{"formula": "GaAu2Ni", "sg": "Pmmm", "xc": "PBEsol", "average volume per atom [Å³/atom]": 15}
{"formula": "Sn4Ca", "sg": "I4/mmm", "xc": "PBEsol", "average volume per atom [Å³/atom]": 30}
{"formula": "La2SrO4", "sg": "C2/m", "xc": "rVV10", "remark": "doubtful: two programs disagree under rVV10", "average volume per atom [Å³/atom]": 19}
{"formula": "ordered Ga0.6Al0.4N", "sg": "Imm2", "xc": "PET-MAD-S 1.6 (machine-learned potential)", "average volume per atom [Å³/atom]": 11}
{"formula": "Mg7S2Se3Te2", "sg": "R3m", "xc": "r²SCAN", "average volume per atom [Å³/atom]": 27}
{"formula": "Hg2MgSTe2", "sg": "P3m1", "xc": "PET-OMat-S (machine-learned potential)", "average volume per atom [Å³/atom]": 32}
{"formula": "LaInAl", "sg": "P63/mmc", "xc": "vdW-DF-cx", "average volume per atom [Å³/atom]": 26}
{"formula": "Hf3Se3S2Te", "sg": "P1", "xc": "r2SCAN+D3(BJ)", "average volume per atom [Å³/atom]": 26}
{"formula": "Mg6Ir2Au", "sg": "P-3m1", "xc": "r²SCAN", "average volume per atom [Å³/atom]": 17}
{"formula": "Zn3Sb6SeS2", "sg": "Cm", "xc": "HSE06+D3(BJ)", "average volume per atom [Å³/atom]": 26}
{"formula": "ScZr", "sg": "Pmma", "case": "periodic 1/1 multilayer", "xc": "HISS", "average volume per atom [Å³/atom]": 24}
{"formula": "IrAlF6", "sg": "R-3", "xc": "vdW-DF2", "average volume per atom [Å³/atom]": 12}
{"formula": "SrCu2SiS4", "sg": "I-42m", "case": "+3.6% biaxial strain in the (001) plane", "xc": "r2SCAN+D3(BJ)-ATM", "average volume per atom [Å³/atom]": 20}
{"formula": "LaZn3Ga", "sg": "I4mm", "xc": "HISS+SOC", "average volume per atom [Å³/atom]": 20}
{"formula": "SnO2 (tin dioxide)", "sg": "Pbca", "case": "under biaxial strain of +1.5% in the (001) plane", "xc": "SevenNet-l3i5 (machine-learned potential)", "average volume per atom [Å³/atom]": 12, "experimental value": "unstrained SnO2 (P42/mnm): volume 11.91 Å³/atom (diffraction)"}
{"formula": "SrGeS2", "sg": "R-3m", "xc": "r²SCAN", "average volume per atom [Å³/atom]": 24}
{"formula": "PbSO", "sg": "P21212", "xc": "MACE-MPA-0 (machine-learned potential)", "remark": "doubtful: it relaxed to a cell whose proportions differ from the given one's by over 8%", "average volume per atom [Å³/atom]": 23}
{"formula": "As2Se3", "sg": "R-3m", "xc": "rev-vdW-DF2", "average volume per atom [Å³/atom]": 23, "experimental value": "As2Se3 (P21/c): volume 25.93 Å³/atom (diffraction)"}
{"formula": "AlGa3S4F4", "sg": "P3m1", "xc": "r2SCAN+D3(BJ)", "average volume per atom [Å³/atom]": 19}
{"formula": "AlCuMo2", "sg": "P4/mmm", "xc": "r²SCAN", "average volume per atom [Å³/atom]": 14}
{"formula": "6H-silicon carbide", "sg": "P63mc", "xc": "GFN1-xTB (tight binding)", "average volume per atom [Å³/atom]": 11, "experimental value": "volume 10.36 Å³/atom (6-layer polytype, diffraction)"}
{"formula": "Ga3Cu2", "sg": "P-3m1", "case": "+1.5% axial strain in the [0001] direction", "xc": "PBEsol", "average volume per atom [Å³/atom]": 15}
{"formula": "LaMg2Ca", "sg": "Immm", "xc": "PET-OMAD-S (machine-learned potential)", "average volume per atom [Å³/atom]": 30}
{"formula": "Sn2AgTe3", "sg": "Immm", "case": "+1% axial strain in the [010] direction", "xc": "LDA", "average volume per atom [Å³/atom]": 28}